| Compound | Space group | System | Functional | Remark | Calculated band gap [eV] | expt. |
|---|---|---|---|---|---|---|
| SnGe7 | I-42m | - | GFN1-xTB (tight binding) | - | 0.00 | SnGe7 (alloy, Fd-3m): band gap 0.49 eV (film, 4 K, photoluminescence peak) |
| Ag3In2I5 | C2/m | - | PBEsol | - | 0.89 | - |
| CsCl2 | I4/mmm | -1% uniaxial deformation along [100] | r²SCANh | - | 3.28 | - |
| V2In | I4/mmm | -3% biaxial strain in the (001) plane | r2SCAN | - | 0.00 | - |
| Pb2CdSnTe4 | R3m | - | B3LYP | - | 0.79 | - |
| Si3Te4 | R-3m | - | N12 | - | 0.00 | - |
| IrSnTe | P21/c | -4.5% biaxial strain in the (001) plane, other dimensions held | HISS+SOC | - | 0.80 | - |
| La2Fe2Al2C | C2/m | +1.6% biaxial strain parallel to (001) | HSE06 | - | 0.00 | - |
| HgBr | I4/mmm | - | r²SCAN+D3(BJ) | doubtful: two programs disagree under rev-vdW-DF2 | 2.19 | - |
| BaIBr | Pnma | - | WC | - | 3.41 | band gap 5.58 eV (measured exciton peak) |
| ordered Rb0.5K1.5O | P-4m2 | - | r2SCAN | - | 2.03 | - |
| CuS | Pmmn | - | HSE06+D3(BJ) | - | 0.00 | - |
| ordered Ga0.5Al0.5P0.5Sb0.5 | Pmm2 | - | B3LYP | - | 1.30 | - |
| ordered CsK0.5Rb0.5Se | P-4m2 | - | r²SCAN+rVV10+SOC | - | 1.94 | - |
| Al2Te3 | Cm | - | HSE06 | - | 1.57 | Al2Te3 (phase not stated): band gap 2.4 eV |
| ordered HgS0.2Se0.8 | I-4 | keeping the Cd5SSe4 lattice | PBEsol+D3(BJ) | - | 0.00 | - |
| TlCuHfSe3 | Cmcm | - | HSE06 | - | 1.14 | - |
| Zr2AgCu | P4/mmm | - | SOGGA | - | 0.00 | - |
| SrHfF6 | R-3m | - | r2SCAN | - | 7.59 | - |
| ordered AlAs0.4P0.6 | R3m | +0.75% biaxial strain parallel to (0001) | HSE06 | - | 2.01 | - |
| Mg2V2O7 | P-1 | -3% biaxial strain in the (010) plane | r2SCAN | - | 3.07 | - |
| CsTiO6Cl | P312 | -2.4% biaxial strain parallel to (0001) | HSE06 | - | 3.05 | - |
| NbCo4Al | F-43m | - | vdW-DF | - | 0.00 | - |
| InCdBiBr5Cl | P1 | - | HSE06 | - | 3.47 | - |
| AgCuGa2O4 | P-6m2 | ε_biax = -3.6% in the (0001) plane, all other strains zero | r²SCANh | - | 1.67 | - |
| CaBiSe3 | C2/m | keeping the BaBiSe3 lattice | HSE06 | - | 1.56 | - |
| beta-Y2Si2O7 | C2/m | - | RS-DDH | - | 7.99 | - |
| TaNb2Mo2Rh | I4mm | at 8 gigapascals | r2SCAN | - | 0.00 | - |
| O1-NiO2 | P-3m1 | - | RS-DDH | - | 2.40 | - |
| AlVO4 | P2/c | - | LDA | - | 1.51 | - |
| BaMnSn | P4/nmm | - | HISS | - | 0.00 | - |
| ZrIr2Zn | P4/mmm | ε_biax = +1.5% in the (110) plane, all other strains zero | HSE06 | - | 0.00 | - |